DFT results

1. tetragonal strontium titanium trioxide (I4/mcm): optB88-vdW calculated widest gap near the Fermi level 1.894 eV, calculated gap between filled and empty levels 1.894 eV [experimental value: band gap = 3.26 eV (perovskite, single crystal, 3 K, optical absorption)]
2. (1 1 0)-oriented tetragonal Ta5Nb4Pd surface (P4/mmm), 9.3 Å film: HSE06 hybrid DFT work function 4.69 eV
3. tetragonal Hf3TiC2N2 (P4/mmm), neutral C_N, 32-atom cell: HSE06 hybrid DFT density of states within about 0.4 eV of the Fermi level 0.185 states/eV per atom
4. CrAl2 (I41/amd), (001) surface, 11.5 Å film: r2SCAN meta-GGA mean distance to the nearest neighbour 2.703 Å, distance between the film's outermost nuclei 10.11 Å, shortest distance between two atoms 2.673 Å
5. orthorhombic beryllium silicon nitride (Pna21), Bi_Si, 1 in 16: vdW-DF2 calculated widest gap near the Fermi level 2.301 eV, calculated gap between filled and empty levels 0.416 eV
6. Ni2SiO4 (Fd-3m), C substituting for O, 12.5% C: rSCAN calculated widest gap near the Fermi level 0.294 eV, calculated gap between filled and empty levels 0.294 eV
7. cubic NpB12 (neptunium dodecaboride) (Fm-3m), (0 0 1) surface, 3.7 Å film: r2SCAN meta-GGA density of states within about 0.2 eV of the Fermi level 0.400 states/eV per atom, spin polarisation near the Fermi level 30.47 %, largest spin moment on one atom 3.378 μB
8. PdPtCuAl (Fmmm): HSE06 hybrid DFT longitudinal speed of sound in a polycrystal 4.793 km/s, transverse speed of sound in a polycrystal 2.368 km/s, elastic Debye temperature 330.6 K
9. Ti3In, (001)-oriented slab, about 10 Å thick ({10-10} on the underlying hexagonal axes), with Tl for the outermost In: r2SCAN meta-GGA density of states within about 0.2 eV of the Fermi level 0.978 states/eV per atom
10. tetragonal K3InBr4 (I4/mmm): r2SCAN meta-GGA elastic constant C33 39.46 GPa, elastic constant C44 4.17 GPa, Poisson's ratio (Hill average) 0.302, longitudinal speed of sound in a polycrystal 2.927 km/s, transverse speed of sound in a polycrystal 1.558 km/s, elastic Debye temperature 156.7 K
11. trigonal Ba3FeNb2O9 (P-3m1): HISS largest spin moment on one atom 3.626 μB
12. monoclinic Cu2ZnSiS2Se2 (C2), Mn_Cu, 1 in 8: r2SCAN meta-GGA (remark: doubtful: the moment doesn't fit the electron count, so bands are partly filled on this k-mesh) net spin moment of the cell 4.11 μB, largest spin moment on one atom 3.780 μB
13. (1 1 0)-oriented tetragonal Ta3Si surface (I-4), 14.4 Å film: optB88-vdW work function 4.19 eV
14. monoclinic Hf3CuGa3 (C2/m), Ta_Hf (9-fold site), 1 in 18: HSE12s density of states within about 0.4 eV of the Fermi level 0.449 states/eV per atom
15. monoclinic LiH3O2 (C2/m), neutral V_H (site 1 of 2), 48-atom cell: r²SCAN+D3(BJ) (remark: doubtful: two programs disagree under rVV10) largest spin moment on one atom 0.306 μB
16. orthorhombic Ag2BiSbSe4 (Imma): HSE12s calculated smallest direct gap 1.460 eV
17. P2Se3 (P21/c): HSE06+D3 mean distance from Se to its 2 nearest neighbours 2.274 Å
18. monoclinic Hf2SeTe3 (Pm), ultrathin sheet, 1 layer: r²SCAN+D3(BJ) work function 4.84 eV
19. (1 1 0)-oriented tetragonal RhNi4Al5 surface (P4/mmm), 4.1 Å film: DFT (PBEsol) surface energy 1.92 J/m2
20. (1 1 0)-oriented tetragonal B2PAs surface (I-42d), 8.2 Å film: DFT (PBEsol) ionization potential 5.47 eV
21. InBi (I4/m): r2SCAN meta-GGA lattice constant a 12.16 Å, lattice constant c 3.282 Å
22. tetragonal Ti10Mn8FeRu (I4/mmm): DFT (PBEsol) density of states within about 0.4 eV of the Fermi level 1.010 states/eV per atom, spin polarisation near the Fermi level -33.15 %, shear modulus (Hill average) 71.52 GPa, Young's modulus (Hill average) 186.8 GPa, highest zone-centre vibration of the computed cell 334.0 cm⁻¹, largest spin moment on one atom 0.891 μB
23. orthorhombic La2Ni3ZnSi4 (C222), Mn_Ni (5-fold site), 1 in 9: r2SCAN meta-GGA lattice constant a 5.836 Å, lattice constant b 5.859 Å, lattice constant c 9.819 Å, mean distance from the doped site to its 5 nearest neighbours 2.511 Å, change in volume per atom 1.508 %
24. rhombohedral Zr3VTe8 (R-3m), ultrathin sheet, 1 layer: DFT-LDA work function 5.22 eV